Computed values

Calculations on the (11-20) surface of Ca2GaSbO6 in R-3 with r2SCAN yield a surface energy of 1.4 J/m².
Calculations on ErAsO4 in I41/amd with DD-r2SCANH (remark: 4f levels left out) yield a calculated band gap of 7.7 eV.
With vdW-DF-cx, we obtain for Sb4SiO4(PO4)2(SO4) in Cm (no spin) a density of 4.37 g/cm³.
With HSE06, we obtain for Ca3TaO6 in R-3 a volume of 14 Å³ per atom.
With r2SCAN, we obtain for Sc6Ni2Ge in Immm a calculated band gap of 0.0 eV.
With the study of a defect in HSE06 (with r2SCAN's lattice and size correction), we obtain for interstitial Ni in Al2SbP in I-42d a defect's donor level by HSE06, below the conduction-band bottom of 1.11 eV and a defect's deepest level by HSE06, from the nearer band edge of 0.72 eV.
With r2SCAN, we obtain for Sr2Ca2Bi2O in I4/mmm a density of 5.69 g/cm³, an energy above competing phases of -54 meV/atom and a cohesive energy of 3.94 eV/atom.
With HSE06+D3, we obtain for TaSe7F48 in R-3 a density of 3.28 g/cm³ and an energy above competing phases of 38 meV/atom.
With r2SCAN, we obtain for Zr2Mn3Ni in R-3m a largest atomic moment of 3.23 μB, a magnetisation of 0.90 T, a size of the spin polarisation at Fermi level of 14 % and a lead of parallel spins over the best other order of 37 meV per magnetic atom.
With r2SCAN, we obtain for RbAg3Al2 in Cmcm a shear modulus of 24 GPa and a Young's modulus of 60 GPa.
Calculations on dolomite-type MgSn(BO3)2 with r2SCAN+rVV10 yield a bulk modulus of 159 GPa.
Experimentally, Na2NiCrF7 (Imma) has a volume of 12.37 Å³/atom (diffraction). With HSE06, we obtain for weberite-type Na2NiCrF7 a volume of 12 Å³ per atom.
With r2SCAN+rVV10, we obtain for NaAlSe2 in I4/mcm a net moment of 0.0 μB per atom.
Calculations on S_i in Zr3InN in Cmcm with r2SCAN yield a binding energy of one added S atom of 0.10 eV, a volume that one added S atom takes up of 18.9 Å³ and a change of the cell's net moment with one S atom added of 0.00 μB.
As measured, Sn2OF5 (C2/m) has a volume of 14.19 Å³/atom (293 K, diffraction). Calculations on Sn2OF5 in C2/m with HSE06 yield a volume of 15 Å³ per atom.
Calculations on the Li3ScO3 (0001) surface in R-3 with r2SCAN+rVV10 yield a semilocal electron affinity of -0.99 eV and a semilocal ionisation energy of 4.25 eV.
With derived from HSE06, and from the study of doping limits (r2SCAN+rVV10, against HSE06's band edges), we obtain for Cd5Se4S in P3m1 a span between the two doping limits of 2.59 eV.
With r2SCAN, we obtain for the NiZr2N2 (110) surface in I4/mmm (no spin) a work function of 3.1 eV.
With r2SCAN+U, we obtain for Ba3V4O13 in C2/c a density of 4.05 g/cm³ and an energy above competing phases of 2 meV/atom.
Calculations on Rb2SiAs2 in Ibam with DD-RSH-CAM with spin-orbit coupling yield a calculated band gap of 2.2 eV.
Calculations on the Cd4OS3 (100) surface in Pmn21 with r2SCAN yield a surface energy of 0.5 J/m².
Calculations on ZnHfN2 in P3m1 with HSE06 yield a calculated band gap of 3.4 eV.
With r2SCANh, we obtain for Ba16NbP7O24N8 in Cm an energy of formation of -2.6 eV per atom.
With r2SCAN, we obtain for a neutral Mn vacancy in ScMnGe in P-62m a change of the net moment by a vacancy of 3.88 μB.
With r2SCAN, we obtain for Ba3Mo2O7 in I4/mmm a density of 6.68 g/cm³, an energy above competing phases of -5 meV/atom and a cohesive energy of 5.79 eV/atom.
With r2SCAN+rVV10, we obtain for Ag3BiSe4 in I-42m a net moment of 0.0 μB per atom.
Calculations on the LaNi3PdGa (010) surface in P2/m (slab: large) with RPBE yield an adsorption energy of O by RPBE of -1.07 eV.
Calculations on a dilute Mn solute in Hf3TiN in C2/m with r2SCAN yield a heat of solution of Mn of 0.71 eV, a heat of solution of Mn at saturation of 0.98 eV and a change of volume by one atom of Mn of -6.0 Å³.
Measurements on Ga2Se3 (phase not stated) find a formation enthalpy of -406 kJ/mol (298 K, emf cell). With HSEsol, we obtain for β-Ga2Se3 in Cc an energy of formation of -0.7 eV per atom.
With r2SCAN, we obtain for YbPdH3 in Pm-3m an energy of formation of -0.6 eV per atom.
With the study of a defect (r2SCAN, against HSE06's band edges), we obtain for Na_i in SrZn2O3 in Immm a defect's formation energy in mid-gap, under the growth that favours it of 2.11 eV and an interstitial's formation energy in mid-gap, from its element of 1.45 eV.
Calculations on Ca3Bi2Sb in P63/mcm with r2SCAN+rVV10 yield a net moment of 0.0 μB per atom.